Calculated properties

| Formula | Space group | System | Method | Remark | Result | lab value |
|---|---|---|---|---|---|---|
| BaSrZr2O6 | P4/mmm | - | HSE06@PBE | - | computed minimum direct band gap 5.171 eV | - |
| C15b ZrNi5 | - | biaxial ε_∥ = -0.8%, (111) plane | EAM (force field) | - | cell volume per atom 12 Å3/atom | - |
| CoMoS2Se2 | - | 2D sheet, uniaxial ΔL/L_0 = +1.5% along the in-plane direction orthogonal to a shortest lattice vector | GGA-PBE | - | electronic density of states near the Fermi level (within about 0.2 eV) 0.531 states/eV per atom; spin polarisation of the electronic states near the Fermi level 61.45 %; largest on-site spin moment 0.781 μ_B; E_strain 1.316 meV per atom; uniaxial stress as force per unit width (positive for tension) 0.987 N/m | - |
| PdNi3Ge4 | Pm | -2.25% uniaxial strain along [001], other dimensions held | GGA-PBEsol | - | electronic density of states near the Fermi level (within about 0.2 eV) 0.275 states/eV per atom; E_strain 4.871 meV per atom; tension-positive uniaxial stress -4.916 GPa | - |
| TaNbCo4 | P-6m2 | spins ferromagnetic | GGA-PBEsol | - | computed bandgap energy 0.0 eV | - |
| Al4SnO8 | C2/m | -1.5% biaxial strain in the (001) plane | GGA-PBEsol | - | computed bandgap energy 3.6 eV | - |
| cubic TiOSe | F-43m | constrained to the ZrOSe lattice | HSE03 | - | computed minimum direct band gap 1.042 eV | - |
| cubic Sr2CdReO6 | Fm-3m | - | GGA-PBEsol | - | largest on-site spin moment 0.674 μ_B | - |
| GeSiO4 | C2 | +2.4% uniaxial strain along [100] | HSE06@PBE | - | computed bandgap energy 5.5 eV | - |
| GaSb | - | - | GGA-PBE | - | Hill shear modulus 28.58 GPa; polycrystalline Young's modulus (Hill) 70.99 GPa; elastic constant C11 72.89 GPa; elastic constant C12 32.32 GPa; elastic constant C44 35.96 GPa; VRH Poisson's ratio 0.242 | shear modulus 35.4 GPa (zincblende, isotropic polycrystal average), Young's modulus 88 GPa (zincblende, isotropic polycrystal average), C11 88.39 GPa (single crystal, 298 K), C12 40.27 GPa, C44 43.3 GPa (zincblende, single crystal), Poisson's ratio 0.3 (sphalerite) |
| orthorhombic CsVF5 | Pmc2_1 | - | PBE+U | - | lattice parameter a 5.823 Å; b lattice parameter 8.233 Å; unit-cell edge length c 11.04 Å | - |
| monoclinic Li2FeO3 | C2/m | under biaxial strain of +2% in the (001) plane, other dimensions fixed | PET-OMat-S (machine-learned potential) | - | E_strain 6.119 meV per atom; average of the two in-plane principal stresses (tension taken as positive) 5.201 GPa | - |
| Ta2O5 | Pmmn | - | GGA-PBE | - | cell volume per atom 14 Å3/atom | Ta2O5 (Pmmm): volume 12.73 Å³/atom (diffraction) |
| Li2FeCoO4 | R-3m | - | AM05 | doubtful: the cells may be in different spin or electronic states, so their differences needn't come from the stated change | magnetization M 0.1 μB per atom | - |
| BaNb2Bi2O11 | R-3m | - | PET-OMat-S+D3(BJ) (machine-learned potential) | - | cell volume per atom 18 Å3/atom | - |
| SrCdSbF | P4/nmm | - | GGA-PBEsol | - | cell volume per atom 23 Å3/atom | - |
| monoclinic ordered Mg0.4Cd0.6S0.2Te0.8 | Cm | - | GGA-PBE | - | electron band mass 0.12 m_0 | - |
| SrBiCuSe3 | Cmcm | - | GGA-PBE | - | hole conductivity effective mass (directional harmonic mean) 1.343 m_0 | - |
| GeSi6C | Pm | +2.4% uniaxial strain along [010] | RPBE | - | electronic density of states near the Fermi level (within about 0.2 eV) 0.077 states/eV per atom | - |
| orthorhombic InGaAlAs3 | Imm2 | - | LDA | - | ΔH_f -0.3 eV per atom | - |
| monoclinic PbGe5 | C2/m | [100] axis strained uniaxially by +3% | GGA-PBEsol | doubtful | E_strain 5.502 meV per atom | - |
| trigonal SrCu2As2 | P-3m1 | biaxial ε_∥ = +1.2%, (0001) plane | r²SCAN | - | electronic density of states near the Fermi level (within about 0.2 eV) 0.729 states/eV per atom; E_strain 1.681 meV per atom; average of the two in-plane principal stresses (tension taken as positive) 1.003 GPa | - |
| WMoSe2Te2 | P-6m2 | +1% biaxial strain in the (0001) plane, other dimensions held | rev-vdW-DF2 | doubtful | hole conductivity effective mass (directional harmonic mean) 1.052 m_0 | - |
| rhombohedral ordered LiTa0.5Nb0.5O3 | R3 | - | LDA | - | hole conductivity effective mass (directional harmonic mean) 2.131 m_0 | - |